indium(II) telluride (InTe) in P63/mmc, no. 194, Pb on the In site (PbIn), -1.2% biaxial strain in the (0001) plane, 1/16 doping
functional: PBE+D3(BJ)
length of lattice vector a: 4.258 Å
c: 17.83 Å
doped-site bond distance d_avg, averaged over the 4 nearest neighbours: 2.988 Å
per-atom volume change ΔV/V_0: 0.217 %

Cu2Sb2Sr in P4/nmm, no. 129
functional: r2SCAN
length of lattice vector a: 4.566 Å
c: 10.77 Å
density ρ: 6.776 g/cc
mean nearest-neighbour distance: 2.784 Å
smallest interatomic separation: 2.567 Å
expt.: a = 4.516, c = 10.901 Å (CaBe2Ge2-type tetragonal, 300 K, powder XRD)

HfO3TeZr in Pmm2, no. 25
functional: PBE+D3(BJ)
length of lattice vector a: 3.254 Å
b-axis lattice constant: 3.990 Å
c: 8.146 Å
density ρ: 6.992 g/cc
mean nearest-neighbour distance: 2.174 Å
average spacing between neighboring layers: 8.146 Å

trisodium nitride (Na3N) in P6/mmm, no. 191
functional: PBEsol
length of lattice vector a: 4.426 Å
c: 4.719 Å
density ρ: 1.722 g/cc
mean nearest-neighbour distance: 2.457 Å
smallest interatomic separation: 2.359 Å

wurtzite indium monoantimonide
functional: PBEsol
length of lattice vector a: 4.600 Å
c: 7.567 Å
density ρ: 5.666 g/cc
mean nearest-neighbour distance: 2.822 Å
smallest interatomic separation: 2.822 Å
expt.: InSb (P63mc): a = 4.571, c = 7.522 Å (nanostructure, X-ray diffraction); InSb (zincblende, F-43m): density = 5774 kg/m³ (300 K)

Nb2AsP in P1, Ti substituting for Nb (site 2 of 4), 1 in 12
functional: r2SCAN
length of lattice vector a: 3.390 Å
b-axis lattice constant: 6.286 Å
c: 6.790 Å
doped-site bond distance d_avg, averaged over the 6 nearest neighbours: 2.567 Å
per-atom volume change ΔV/V_0: -0.159 %

B4CoFe3 in Pm, no. 6, P on the B site (PB) (site 3 of 4), 12.5% P substitution
functional: PBE
length of lattice vector a: 3.994 Å
b-axis lattice constant: 3.054 Å
c: 5.420 Å
doped-site bond distance d_avg, averaged over the 2 nearest neighbours: 1.987 Å
per-atom volume change ΔV/V_0: 4.417 %

PdPt3Si4 in Pm, no. 6, Ni on the Pt site (NiPt) (site 3 of 3), doped with 8.33% nickel, biaxially strained by +1% in the ordered crystal's own (010) plane
functional: PBEsol
length of lattice vector a: 5.631 Å
b-axis lattice constant: 3.485 Å
c: 6.018 Å
doped-site bond distance d_avg, averaged over the 10 nearest neighbours: 2.602 Å
per-atom volume change ΔV/V_0: -1.084 %